{"compound": "trigonal AuCu₅Br₆", "space_group": "No. 156", "method": "r2SCAN+D3(BJ)", "remark": "doubtful: it includes the strain energy of another functional's geometry", "formation energy per atom [eV atom⁻¹]": -0.3}
{"compound": "monoclinic Hf₃Zr₂C₄N", "space_group": "No. 8", "method": "PET-OMat-S (machine-learned potential)", "formation energy per atom [eV atom⁻¹]": -1.2}
{"compound": "cubic NbW₂Al", "space_group": "No. 225", "method": "LAK", "formation energy per atom [eV atom⁻¹]": 0.1}
{"compound": "TiBiRu2O6", "space_group": "R3", "method": "DFT (PBE)", "formation energy per atom [eV atom⁻¹]": -1.4}
{"compound": "cubic Cs₂NiAuF₆", "space_group": "No. 225", "method": "DFT (PBE)", "formation energy per atom [eV atom⁻¹]": -1.9}
{"compound": "cubic NaTaO₃", "space_group": "No. 221", "method": "DFT (PBE)", "formation energy per atom [eV atom⁻¹]": -2.7, "experiment": "NaTaO3 (orthorhombic perovskite, Pnma): formation enthalpy -1378 kJ/mol (powder, 298 K, oxide melt solution calorimetry with thermochemical cycle)"}
{"compound": "tetragonal BaPbRu₂O₆", "space_group": "No. 123", "method": "DFT (PBE)", "formation energy per atom [eV atom⁻¹]": -1.3}
{"compound": "Na5Cl4Br", "space_group": "R-3m", "method": "DFT (PBEsol)", "formation energy per atom [eV atom⁻¹]": -1.8}
{"compound": "monoclinic PdAuAg₆In₄", "space_group": "No. 8", "method": "r2SCAN meta-GGA", "remark": "doubtful: it includes the strain energy of another functional's geometry", "formation energy per atom [eV atom⁻¹]": -0.1}
{"compound": "tetragonal Pb₂SnNbO₆", "space_group": "No. 123", "method": "DFT (PBEsol)", "formation energy per atom [eV atom⁻¹]": -1.7}
{"compound": "orthorhombic In₂GaSb₃", "space_group": "No. 44", "method": "vdW-DF-cx", "formation energy per atom [eV atom⁻¹]": -0.1}
{"compound": "orthorhombic Ba₂SeI₂", "space_group": "No. 72", "method": "MACE-MPA-0+D3(BJ) (machine-learned potential)", "formation energy per atom [eV atom⁻¹]": -2.0}
{"compound": "Li4NiPdAs4", "space_group": "C2/m", "method": "PET-OMat-S (machine-learned potential)", "formation energy per atom [eV atom⁻¹]": -0.5}
{"compound": "cubic NaBr", "space_group": "No. 221", "method": "r2SCAN meta-GGA", "formation energy per atom [eV atom⁻¹]": -1.7, "experiment": "NaBr (Fm-3m): formation enthalpy -359.9 kJ/mol (298 K, thermochemical tables)"}
{"compound": "tetragonal ordered Mg₀.₂Zn₀.₈O", "space_group": "No. 119", "method": "SevenNet-0 (machine-learned potential)", "formation energy per atom [eV atom⁻¹]": -1.7}
{"compound": "tetragonal ZrNbO₄", "space_group": "No. 115", "method": "DFT (PBE)", "remark": "doubtful: it includes the strain energy of another functional's geometry", "formation energy per atom [eV atom⁻¹]": -2.9}
{"compound": "orthorhombic Ag₃CuAu₂Sn₂", "space_group": "No. 38", "method": "PET-OMat-S (machine-learned potential)", "formation energy per atom [eV atom⁻¹]": 0.0}
{"compound": "trigonal In₂AlSbAs₂", "space_group": "No. 156", "method": "PW91", "remark": "doubtful: it includes the strain energy of another functional's geometry", "formation energy per atom [eV atom⁻¹]": -0.2}
{"compound": "SrZrO2Se", "space_group": "P4/mmm", "method": "SCAN", "formation energy per atom [eV atom⁻¹]": -2.8}
{"compound": "orthorhombic WTaSiN", "space_group": "No. 25", "method": "revPBE", "formation energy per atom [eV atom⁻¹]": -0.2}
{"compound": "trigonal ordered In₀.₅Al₀.₅N", "space_group": "No. 156", "method": "DFT (PBE)", "remark": "doubtful: it includes the strain energy of another functional's geometry", "formation energy per atom [eV atom⁻¹]": -0.7}
{"compound": "cubic InSn", "space_group": "No. 221", "method": "DFT (PBE)", "formation energy per atom [eV atom⁻¹]": 0.1}
{"compound": "cubic W₇Co", "space_group": "No. 229", "method": "r2SCAN meta-GGA", "remark": "doubtful: it includes the strain energy of another functional's geometry", "formation energy per atom [eV atom⁻¹]": 0.1}
{"compound": "tetragonal SnGe₂S₃", "space_group": "No. 139", "method": "DFT-LDA", "formation energy per atom [eV atom⁻¹]": -0.4}